Calculated properties

compound, symmetry, system, method, remark, result, experiment
BaPb7Zn4S12, Pm, -, PET-OMat-S (machine-learned potential), -, lowest optical phonon at the zone centre (negative if imaginary) 14.26 cm⁻¹, -
Si3H, P-3m1, +1% (0001) biaxial strain, rev-vdW-DF2, -, lowest optical phonon at the zone centre (negative if imaginary) 76.13 cm⁻¹, -
CuCo2, P-3m1, -, PBEsol, -, lowest optical phonon at the zone centre (negative if imaginary) 105.8 cm⁻¹, -
ordered InP0.5As0.5, P-4m2, "(110) in-plane biaxial strain of +2%, no out-of-plane cell relaxation", GFN1-xTB (tight binding), -, lowest optical phonon at the zone centre (negative if imaginary) 45.65 cm⁻¹, -
Al2B4N5P, Amm2, -, PET-MAD-S 1.6+D3(BJ) (machine-learned potential), -, lowest optical phonon at the zone centre (negative if imaginary) -183.7 cm⁻¹, -
Li3As, P6/mmm, -, PBE, -, lowest optical phonon at the zone centre (negative if imaginary) 52.27 cm⁻¹, -
C40 CrSi2, -, "ε = +2.4% along [0001], all other strain components zero", PET-MAD-S 1.6 (machine-learned potential), -, lowest optical phonon at the zone centre (negative if imaginary) 208.1 cm⁻¹, -
RbMg2BO3F2, R32, -, SevenNet-l3i5 (machine-learned potential), -, lowest optical phonon at the zone centre (negative if imaginary) 38.71 cm⁻¹, -
ordered Ge0.75Si0.25, R3m, "(0001) in-plane biaxial strain of -2.25%, no out-of-plane cell relaxation", Tersoff (force field), -, lowest optical phonon at the zone centre (negative if imaginary) 123.9 cm⁻¹, -
ordered Sn0.5Ge0.5O2, Cmmm, +2.25% shear deformation between [100] and [001], MACE-MPA-0 (machine-learned potential), -, lowest optical phonon at the zone centre (negative if imaginary) 123.4 cm⁻¹, -
cubic CsO4Cl, -, +0.8% (001) biaxial strain, PBE, doubtful: the result may owe much to the strain of another method's geometry, lowest optical phonon at the zone centre (negative if imaginary) -54.59 cm⁻¹, -
B2 ScAl, -, "(111) in-plane biaxial strain of +4.5%, no out-of-plane cell relaxation", PBEsol, -, lowest optical phonon at the zone centre (negative if imaginary) 234.6 cm⁻¹, -
ordered Sc0.25In0.25Al0.5N, I-4, -, PBE, -, lowest optical phonon at the zone centre (negative if imaginary) 184.6 cm⁻¹; mean electronic relative permittivity 6.012; long-wavelength refractive index (mean over directions) 2.452; birefringence (extraordinary less ordinary index) -0.058, -
Ge3C5, P-43m, -, PBE, -, lowest optical phonon at the zone centre (negative if imaginary) 219.6 cm⁻¹, -
ordered InP0.5Sb0.5, P-4m2, -, PBE, -, lowest optical phonon at the zone centre (negative if imaginary) 48.90 cm⁻¹, -
ordered In0.5Ga0.5S0.5Se0.5, -, free-standing 2D crystal, LDA, -, lowest optical phonon at the zone centre (negative if imaginary) 50.35 cm⁻¹, -
WS2, P6_3/mmc, -, PBE+D3(BJ), -, lowest optical phonon at the zone centre (negative if imaginary) 29.21 cm⁻¹; mean electronic relative permittivity 11.63, "WS2 (3R, R3m): electronic permittivity = 6.8 (along c, from reflectance at 0.83 um, at liquid-nitrogen temperature)"
ordered Na0.5Li0.5Br, P4/mmm, in the NaLiCl2 lattice, PBEsol, -, lowest optical phonon at the zone centre (negative if imaginary) 59.70 cm⁻¹, -
ordered AlP0.5As0.5, R3m, -0.75% axial strain in the [11-20] direction, SevenNet-l3i5+D3(BJ) (machine-learned potential), -, lowest optical phonon at the zone centre (negative if imaginary) 85.34 cm⁻¹, -
RuNi, P4/mmm, +1.5% shear deformation between [001] and [100], r2SCAN, -, lowest optical phonon at the zone centre (negative if imaginary) 182.0 cm⁻¹, -
Cd3MgZn2O6, P31m, -0.5% axial strain in the [11-20] direction, MACE-MPA-0 (machine-learned potential), -, lowest optical phonon at the zone centre (negative if imaginary) 71.02 cm⁻¹, -
YSc3Al3N7, I4mm, -, MACE-MPA-0 (machine-learned potential), -, lowest optical phonon at the zone centre (negative if imaginary) -251.7 cm⁻¹, -
PtOTe, P3m1, -, PBE, -, lowest optical phonon at the zone centre (negative if imaginary) 121.2 cm⁻¹, -
HfW2VO8, P2/m, -, MACE-MPA-0 (machine-learned potential), -, lowest optical phonon at the zone centre (negative if imaginary) -183.6 cm⁻¹, -
Ag2CuSn, Fm-3m, -, PBE, -, lowest optical phonon at the zone centre (negative if imaginary) 80.06 cm⁻¹, -
KScGa8, C2/m, -, PET-OMat-S (machine-learned potential), -, lowest optical phonon at the zone centre (negative if imaginary) 35.97 cm⁻¹, -
Cd6S3SeTe2, P3m1, -, PET-MAD-S 1.6 (machine-learned potential), -, lowest optical phonon at the zone centre (negative if imaginary) 20.48 cm⁻¹, -
ScGaAlN3, Imm2, -, MACE-MPA-0 (machine-learned potential), -, lowest optical phonon at the zone centre (negative if imaginary) 37.77 cm⁻¹, -
Cd3F2Br4, I4/mmm, +2.4% biaxial strain in the (001) plane, r2SCAN, -, lowest optical phonon at the zone centre (negative if imaginary) 13.06 cm⁻¹; mean electronic relative permittivity 2.992, -
ScHfIr4, F-43m, -, PET-OMat-S (machine-learned potential), -, lowest optical phonon at the zone centre (negative if imaginary) -72.34 cm⁻¹, -
SnSi5C6, P3m1, under 1.5 GPa, PET-OMat-S (machine-learned potential), -, lowest optical phonon at the zone centre (negative if imaginary) 88.34 cm⁻¹, -
tetragonal PbTiO3, -, -, PBEsol, -, lowest optical phonon at the zone centre (negative if imaginary) 89.30 cm⁻¹; mean electronic relative permittivity 7.189; long-wavelength refractive index (mean over directions) 2.681; birefringence (extraordinary less ordinary index) -0.110, "electronic permittivity = 6.25, refractive index = 2.668 (ceramic, at 633 nm, 300 K, ellipsometry)"